DFT results

When β-quartz SiO₂ is calculated with r2SCAN meta-GGA (remark: doubtful: it includes the strain energy of another functional's geometry), the energy difference ΔE with respect to the P41212 phase is 5.11 meV per atom. We ran r2SCAN+rVV10 on Al3B4N7 (Cm) (at 2 GPa) and found that its atomic volume is 10.2 A^3/atom. When MgGeN₂ (#166) (+1.6% [0001] uniaxial strain, lateral dimensions fixed) is calculated with DFT (PBE), the theoretical direct band gap is 2.563 eV. Experimentally, MgGeN2 (Pna21) has a band gap of 4.28 eV (film, optical transmittance). When CoSb₂O₄ (#135) is calculated with PBE+U, the formation energy is -1.64 eV atom⁻¹. When a nanosheet of NbTaSe₂S₂I₄ (in-plane uniaxial ε = +0.75%, ⊥ shortest lattice translation) is calculated with DFT (PBE), the electron affinity χ is 3.61 eV. We ran PW91 on HfZrN2 (P-6m2) and found that its formation energy is -1.95 eV atom⁻¹. When AlLuO₃ (#167) is calculated with r2SCAN meta-GGA, the lowest zone-centre optic mode frequency (negative when imaginary) is -73.57 cm^-1. We ran DFT (PBE) on Ge3SSeTe (Cm) (+2.25% shear strain between [010] and [001]) and found that its strain energy is 1.700 meV per atom and its shear stress τ is 0.991 GPa. When Be2ZnCd3S6 (P1) is calculated with SevenNet-0+D3(BJ) (machine-learned potential) (remark: without LO-TO splitting), the maximum zone-center phonon frequency (no LO-TO splitting) is 527 cm^-1. When Hg₂SeTe (#38) is calculated with MACE-MPA-0 (machine-learned potential), the atomic volume is 28.9 A^3/atom. When GaAl₃As₄ (#215) (biaxially strained by +4.5% in the (111) plane) is calculated with SevenNet-l3i5 (machine-learned potential), the strain energy is 36.09 meV per atom and the half-trace of the in-plane stress tensor (compression negative) is 5.136 GPa. We ran DFT (PBE) on chalcopyrite InAgSe₂ (#122) (3 GPa) and found that its atomic volume is 27.2 A^3/atom. Measurements on InAgSe2 (I-42d) at ambient pressure find a volume of 27.27 Å³/atom (diffraction). When ZrHfSr₂O₆ (#38) is calculated with SCAN, the theoretical VBM–CBM gap is 4.05 eV. When Pb₂RbPBr₂ (#187) (+2% (0001) biaxial strain, out-of-plane dimension fixed) is calculated with HSE06@PBE, the theoretical VBM–CBM gap is 0.48 eV. When LaCd₂SbO₆ (#148) is calculated with DFT (PBEsol), the harmonic mean of the directional hole effective masses is 1.433 m₀. We ran GFN1-xTB (tight binding) on SiSn (#8) and found that its atomic volume is 26.8 A^3/atom. We ran HSE06+D4 on InS (#160) and found that its theoretical VBM–CBM gap is 1.55 eV. In experiments on InS (orthorhombic, Pnnm), the band gap is 2.07 eV (4.2 K). We ran DFT (PBEsol) on Mg3Cd2O5 (Immm) (+3% biaxial strain in the (001) plane) and found that its maximum first-shell bond length around cadmium is 2.387 angstrom and its (001) out-of-plane strain is -2.025 %. When a nanosheet of ReMoS₄ (biaxial strain ε_∥ = +1.6%) is calculated with DFT (PBE), the work function φ is 4.40 eV. We ran MACE-MPA-0 (machine-learned potential) on Al₄Ga₃ScN₈ (#8) and found that its bulk modulus K is 166 GPa. We ran r2SCAN meta-GGA on CrGeO₃ (#148) and found that its ρ is 4.522 g/cm3, its average nearest-neighbor distance ⟨d_NN⟩ is 1.841 angstrom, its length of lattice vector a is 4.938 angstrom, its c-axis length is 18.01 angstrom and its mean distance d_avg of the 6 nearest atoms from the Cr site is 1.970 angstrom. We ran DFT (PBE) on cadmoselite (CdSe) (remark: without LO-TO splitting) and found that its maximum zone-center phonon frequency (no LO-TO splitting) is 175 cm^-1. We ran vdW-DF2 on Mo₂W₅ (#69) (+3.6% [010] uniaxial strain, lateral dimensions fixed) and found that its average DOS within approximately ±0.2 eV of the Fermi level is 0.570 states/eV per atom. When chalcopyrite InAgS₂ (#122) is calculated with DFT-LDA (remark: doubtful: the gap is so narrow that the bands may be crossed or inverted), the theoretical VBM–CBM gap is 0.12 eV. Measurements on InAgS2 (I-42d) find a band gap of 1.9 eV (chalcopyrite, direct, at unspecified low temperature, electroreflectance).